crystal, space group, system, method, remark, result, experiment
NiTe (nickel monotelluride), -, "isolated sheet, bilayer, 180° twist, Te on top of Ni", rVV10, -, N(E) within ~0.2 eV of EF 0.898 states/eV per atom; bilayer E_bind per unit area 0.556 J m-2, -
TaMn2B, "Cmcm, #63", -, HISS, -, N(E) within ~0.4 eV of EF 0.386 states/eV per atom, -
KNaYb2Se4, "P-3m1, #164", 2/2 SL, r2SCAN meta-GGA, -, cell volume per atom 26 Å^3/atom, -
SnPbO2, "Pm, #6", 1/1 SL, HSE06 hybrid DFT, -, CBM effective mass 0.30 m0, -
HfScRu, "Pmma, #51", 2/2 SL, DFT (PBEsol), -, formation energy from the elements -0.4 eV atom⁻¹, -
PtNi3, "P63/mmc, #194", -, DFT (PBEsol), -, N(E) within ~0.4 eV of EF 1.629 states/eV per atom; spin polarization near EF -56.36 %; maximum site-projected spin moment 0.674 μB, -
BaZrAs2, "P63/mmc, #194", -, DFT (PBEsol), -, cell volume per atom 26 Å^3/atom, -
TiV3, "P4/nmm, #129", -, r2SCAN meta-GGA, -, cell volume per atom 14 Å^3/atom, -
Hf2IrPdSi2, "Pmc21, #26", 1/1 SL, r2SCAN meta-GGA, -, mean Ir–neighbor distance (12 nearest neighbors) 2.805 Å, -
AgCuCdSnSe2S2, "P-4, #81", 2/2 SL, revPBE0, -, onset energy of strong light absorption (abs. coeff. 10/μm) 1.843 eV; optical reflectivity at a wavelength of 589 nm 23.73 %; 589 nm refractive index 2.799; imaginary refractive index (589 nm) 0.498; 193 nm refractive index 2.380; imaginary refractive index (193 nm) 1.208, -
VSi2 (vanadium disilicide), "I4/mmm, #139", -, DFT (PBEsol), -, cell volume per atom 13 Å^3/atom, VSi2 (P6422): volume 12.82 Å³/atom (diffraction)
AuF2 (gold(II) fluoride), "Immm, #71", -, rev-vdW-DF2, -, N(E) within ~0.4 eV of EF 0.346 states/eV per atom, -
W2B (tungsten hemiboride), "Pbcn, #60", -, r2SCAN meta-GGA, -, N(E) within ~0.4 eV of EF 0.394 states/eV per atom, -
LaYRh2In4, Amm2, 1 + 1 superlattice, PET-OMat-S (machine-learned potential), -, bulk modulus K 81 GPa, -
K2TaNbO6, "R3m, #160", 1/1 SL, HSE06 hybrid DFT, -, cell volume per atom 13 Å^3/atom, -
AgAuGa2S4, "P2221, #17", 2/2 SL, PET-MAD-S 1.6 (machine-learned potential), -, cell volume per atom 22 Å^3/atom, -
GeInBiSe, "P3m1, #156", -, TM, doubtful, CBM effective mass 0.37 m0, -
TiAuGeSi, P4/nmm, -, MN15-L, -, optical reflectivity at a wavelength of 589 nm 58.91 %; 193 nm refractive index 1.300; imaginary refractive index (193 nm) 2.460, -
ordered Zr0.5Ti0.5Pd2, "Cmmm, #65", -, MACE-MPA-0 (machine-learned potential), -, elastic-constant Debye temperature TD 272.1 K, -
cubic antiperovskite Ca3GeO, "Pm-3m, #221", -, SevenNet-l3i5+D3(BJ) (machine-learned potential), -, cell volume per atom 21 Å^3/atom, volume 21.14 Å³/atom (diffraction)
BaCaAg4Ge4, "P4/mmm, #123", 1/1 SL, DFT (PBEsol), -, formation energy from the elements -0.4 eV atom⁻¹, -
CaO2 (calcium dioxide), "I4/mmm, #139", -, DFT (PBEsol), -, cell volume per atom 12 Å^3/atom, -
CdPbAsP, "P-4, #81", 2/2 SL, r2SCAN meta-GGA, -, density ρ 6.198 g/cm3; average nearest-neighbor distance 2.619 Å; length of lattice vector a 6.112 Å; cell length c 12.21 Å; mean P–neighbor distance (4 nearest neighbors) 2.611 Å; mean As–neighbor distance (4 nearest neighbors) 2.683 Å, -
W2B3, "Cmcm, #63", -, r2SCAN meta-GGA, -, formation energy from the elements -0.2 eV atom⁻¹, -